crystal & space group & case & experimental value & theory & remark & ω$_{max}$(Γ) [cm⁻¹] \\
\hline
VMoNbS$_{6}$ & #8 & - & - & r2SCAN+D3(BJ) & without LO-TO splitting & 425 \\
double perovskite MgLa$_{2}$GeO$_{6}$ & - & - & - & hybrid DFT (HSE06) & without LO-TO splitting & 734 \\
IrCd$_{2}$ & #225 & on the lattice of IrIn2 & - & PET-OMAD-S (machine-learned potential) & without LO-TO splitting & 136 \\
BeCdGe$_{2}$As$_{4}$ & #82 & - & - & DFT (r2SCAN) & without LO-TO splitting & 470 \\
Ba2Au2CoO2Se2 & I4/mmm & - & - & DFT (r2SCAN) & doubtful; without LO-TO splitting & 360 \\
SrCaS$_{2}$ & #166 & - & - & DFT (r2SCAN) & without LO-TO splitting & 260 \\
Rb$_{2}$Li$_{2}$TeSe & #74 & +2% uniaxial strain along [001] & - & DFT-PBEsol & without LO-TO splitting & 341 \\
IrPdO4 & Cmmm & +2.25% biaxial strain in the (001) plane & - & hybrid DFT (HSE06) & without LO-TO splitting & 709 \\
LaNaOSe & #129 & - & - & BEEF-vdW & without LO-TO splitting & 435 \\
CuAgZnSiSTe3 & P1 & +0.8% biaxial strain in the (001) plane & - & DFT (r2SCAN) & without LO-TO splitting & 422 \\
Y$_{3}$LuO$_{6}$ & #156 & - & - & DFT (r2SCAN) & without LO-TO splitting & 563 \\
rhombohedral BN & - & -1.5% uniaxial strain along [11-20] & unstrained BN (rhombohedral, ABC stacking, R3m): highest zone-centre phonon 1366 cm⁻¹ (powder, Raman spectroscopy) & rev-vdW-DF2 & without LO-TO splitting & 1384 \\
WGe$_{2}$ & #139 & +1% uniaxial strain along [110], other dimensions held & - & optB88-vdW & without LO-TO splitting & 248 \\
ScIrSi$_{3}$ & #107 & - & - & PET-OMat-S (machine-learned potential) & without LO-TO splitting & 448 \\
PtAg$_{3}$ & #221 & +2% uniaxial strain along [001] & - & HISS & without LO-TO splitting & 175 \\
In$_{2}$ZrBr$_{6}$ & #164 & - & - & rVV10 & without LO-TO splitting & 214 \\
KLiPdCl$_{6}$ & #149 & - & - & r2SCAN+D3(BJ) & without LO-TO splitting & 350 \\
TiAg2 & P4/nmm & - & - & SevenNet-l3i5 (machine-learned potential) & without LO-TO splitting & 289 \\
HfMo2O & Cmmm & - & - & DFT-PBEsol & without LO-TO splitting & 449 \\
PdSe$_{2}$ & #164 & on the lattice of PdTe2 & unstrained PdSe2 (orthorhombic puckered pentagonal layered, Pbca): highest zone-centre phonon 271.5 cm⁻¹ (300 K, Raman) & vdW-DF2 & without LO-TO splitting & 171 \\
CdPt$_{5}$As & #123 & on the lattice of CdPt5P & - & DFT (r2SCAN) & without LO-TO splitting & 251 \\
L12 Mn$_{3}$Ge & - & +2.4% uniaxial strain along [001] & - & CHGNet 0.3.0 (machine-learned potential) & without LO-TO splitting & 169 \\
Au2Zn4GeSi & P-6m2 & - & - & MACE-MPA-0 (machine-learned potential) & without LO-TO splitting & 197 \\
Sc$_{3}$Sb & #223 & - & - & hybrid DFT (HSE06) & without LO-TO splitting & 336 \\
LaYRuPd & #216 & - & - & PET-OMat-S (machine-learned potential) & without LO-TO splitting & 147 \\
Na$_{2}$CaGeCl$_{6}$ & #146 & - & - & DFT-PBEsol & without LO-TO splitting & 240 \\
W$_{3}$B$_{2}$ & #127 & - & - & DFT-PBEsol & without LO-TO splitting & 591 \\
HfPt$_{6}$Si$_{4}$ & #187 & - & - & DFT-PBEsol & without LO-TO splitting & 457 \\
Si$_{5}$Ge & #156 & - & - & DFT (r2SCAN) & without LO-TO splitting & 506 \\
Mg$_{4}$TaNbN$_{6}$ & #8 & at 10 GPa & - & DFT (r2SCAN) & without LO-TO splitting & 862 \\
BaAu$_{2}$Al$_{3}$ & #191 & - & - & DFT-PBEsol & without LO-TO splitting & 300 \\
SO$_{2}$ & #1 & at 2 GPa & SO2 (Aea2) at ambient pressure: highest zone-centre phonon 1322 cm⁻¹ (infrared absorption) & HSE06+D3 & without LO-TO splitting & 1336 \\